As measured, Cu2GeSe3 (Cc) has a formation enthalpy of -173.9 kJ/mol (powder, 298 K, EMF with a solid Cu+ electrolyte). We ran r2SCAN+D3(BJ)-ATM on Cu2GeSe3 (Cmc21) and found that its E_f is -0.27 eV atom⁻¹. We ran TPSS on Ag substituting for Mg (next to 2 Al, 2 In and 8 Mg) in Mg6InAl (P4/mmm) (16.7% Ag) and found that its DOS near EF (about ±0.4 eV) is 0.396 states/eV per atom. When Hf replacing Ti in TiFe3C (Pm-3m) (1 of 8 replaced) is calculated with HSE06 hybrid DFT, the DOS near EF (about ±0.4 eV) is 0.217 states/eV per atom. We ran DFT (PBEsol) on Ba2VS4 (I4/mmm) and found that its average volume per atom is 23.4 Å³/atom. We ran DFT (PBEsol) on a neutral As vacancy (next to 4 Al) in InAl3As3Sb (Pm) (32-atom cell) (remark: doubtful: the moment doesn't fit the electron count, so bands are partly filled on this k-mesh) and found that its total spin moment per cell is 0.558 Bohr magnetons and its maximum local spin moment is 0.059 Bohr magnetons. We ran DFT (PBEsol) on Na replacing Ca in BaCaGe (Pnma) (1 of 8 replaced) and found that its energy of substitution is 1.07 eV. We ran MACE-MPA-0 (machine-learned potential) on Ti substituting for Cr in MgCr3VS8 (R3m) (1 in 6) and found that its energy of substitution is -2.05 eV. When CsRbHOCl(010) surface (Cm) (d_slab = 12.9 Å) is calculated with r2SCAN meta-GGA, the ionization potential (IP) is 3.81 eV. We ran SevenNet-l3i5 (machine-learned potential) on Y2Cu8AlGa3 (P-4m2) and found that its polycrystalline transverse sound velocity is 2.111 km/s and its θD from elastic constants is 286.7 K. We ran HSE06 hybrid DFT on Mn2NiAl3(110) surface (P4/mmm) (d_slab = 7.8 Å) and found that its DOS near EF (about ±0.2 eV) is 0.339 states/eV per atom, its spin polarization near EF is -41.03 % and its maximum local spin moment is 4.126 Bohr magnetons. We ran r2SCAN meta-GGA on Mg2YAg (Imm2) and found that its cell length a is 5.009 Å, its b is 5.014 Å, its lattice parameter c is 7.084 Å, its density is 4.580 g cm⁻³, its mean nearest-neighbor separation is 3.067 Å and its average distance between Mg and its 8 nearest neighbours is 3.068 Å. When IrPTe(010) surface (Pmn2_1) (d_slab = 9.8 Å) is calculated with DFT (PBEsol), the surface formation energy is 1.45 J/m2. We ran DFT (PBEsol) on a neutral I vacancy (site 2 of 3) in Na4AgI5 (R-3m) (30-atom cell, from the pure elements) and found that its formation energy is 3.59 eV. We ran DFT (PBEsol) on WMo (P4/nmm) and found that its average volume per atom is 15.5 Å³/atom. We ran r2SCAN meta-GGA on Sc8Se3S4 (C2/m) and found that its cell length a is 10.56 Å, its b is 10.59 Å and its lattice parameter c is 7.464 Å. We ran r2SCAN meta-GGA on Mg2YAu(110) surface (Cmcm) (d_slab = 12.1 Å) and found that its mean nearest-neighbor separation is 2.782 Å, its geometric slab thickness excluding atomic radii is 10.82 Å and its minimum distance between any two atoms is 2.663 Å. When Mg3NbCo8 (P3m1) is calculated with DFT (PBEsol), the DOS near EF (about ±0.4 eV) is 1.170 states/eV per atom, the spin polarization near EF is -38.52 % and the maximum local spin moment is 1.264 Bohr magnetons. When Au replacing Cu in Ir7Cu (Fm-3m) (1 of 4 replaced) is calculated with r2SCAN+SOC, the DOS near EF (about ±0.4 eV) is 1.120 states/eV per atom. We ran HSE06 hybrid DFT on PtAuAgZn(110) surface (P4mm) (d_slab = 4.1 Å) (remark: doubtful) and found that its DOS near EF (about ±0.2 eV) is 0.416 states/eV per atom. When PbSnSSe (R3m) is calculated with r2SCAN meta-GGA, the hole effective mass (harmonic mean over directions) is 0.150 mₑ. When a neutral Ru monovacancy (site 4 of 4) in Ru4IrNiAl6 (P4mm) (48 atoms per supercell) is calculated with r2SCAN meta-GGA, the mean radial shift ⟨Δr⟩ of the defect's first neighbours (negative if inward) is -0.012 Å and the maximum host-atom displacement is 0.034 Å. We ran r2SCAN meta-GGA on Cd replacing Al in β-CoAl (1 of 16 replaced) and found that its energy of substitution is 2.70 eV. We ran r2SCAN meta-GGA on Zr3TiV8N4 (I4mm) and found that its density is 6.391 g cm⁻³, its mean nearest-neighbor separation is 2.186 Å, its cell length a is 4.485 Å, its lattice parameter c is 20.29 Å, its average distance between Ti and its 5 nearest neighbours is 2.225 Å and its average distance between Zr and its 5 nearest neighbours is 2.243 Å. We ran mBJ on neutral H in an interstitial position in MgHgSe2 (P2_1/m) (32 atoms per supercell) and found that its theoretical largest gap near EF is 0.990 eV and its theoretical highest occupied to lowest unoccupied eigenvalue gap is 0.000 eV.